| Compound | Space group | Case | Theory | Remark | Result | lab value |
|---|---|---|---|---|---|---|
| Ga$_4$Al$_2$P$_5$N | C2, monoclinic | Si replacing Al, substitution level 1/6 | rev-vdW-DF2 | doubtful: it includes the strain energy of another functional's geometry | substitutional energy 1.64 eV | - |
| alpha-Ta2C | P-3m1 | (10-10) surface, 8.0 Å film | DFT (PBEsol) | - | work function 3.77 eV | - |
| CsKF$_2$ | P4/mmm, tetragonal | - | DFT (PBE) | - | formation energy per atom -2.66 eV/atom | - |
| TiCrC$_2$ | R$\bar{3}$m, rhombohedral | (11$\bar{2}$0) surface plane, 5.9 Å slab | r2SCAN meta-GGA | doubtful | work function 4.28 eV | - |
| CuGaSSe | P3m1 | - | PET-MAD-S 1.6 (machine-learned potential) | - | cell volume per atom 20.6 Å^3/atom | - |
| Ge$_2$SiC$_3$ | Cm, monoclinic | (010) surface plane, 4.8 Å slab | DFT (PBE) | - | average nearest-neighbor distance ⟨d$_{NN}$⟩ 1.707 Å; vertical distance between the film's topmost and bottommost nuclei 3.881 Å; minimum nearest-neighbour distance 1.320 Å | - |
| Nb8Ni2SnSi | P422 | - | SevenNet-0 (machine-learned potential) | - | B$_0$ 195 GPa | - |
| ZrGeTe$_4$ | Cmc2$_1$, orthorhombic | - | DFT (PBE) | - | calculated band gap 0.41 eV | optical gap 0.5 eV (roughly, an indirect gap, at room temperature, from a Tauc plot, on bulk flakes) |
| MnTiS2Br2 | Pmm2 | sheet, 2 layers | rev-vdW-DF2 | - | density of electronic states g(E) within roughly 0.2 eV on either side of the Fermi level 0.638 states/eV per atom; spin polarization near the Fermi level -4.77 %; largest on-site spin moment 3.585 Bohr magnetons | - |
| bcc Au | - | - | DFT (PBE) | - | density of electronic states g(E) within roughly 0.4 eV on either side of the Fermi level 0.287 states/eV per atom; elastic modulus C$_{11}$ 131.8 GPa; elastic modulus C$_{12}$ 140.9 GPa; elastic modulus C$_{44}$ 54.49 GPa | - |
| Co$_3$Cu$_2$ | Immm, orthorhombic | (001) surface plane, 12.6 Å slab | DFT (PBE) | - | work function 4.44 eV | - |
| ZrTi2N3 | Immm | (010) surface, 4.4 Å film | DFT (PBEsol) | - | average nearest-neighbor distance ⟨d$_{NN}$⟩ 2.089 Å; vertical distance between the film's topmost and bottommost nuclei 2.287 Å; minimum nearest-neighbour distance 2.060 Å | - |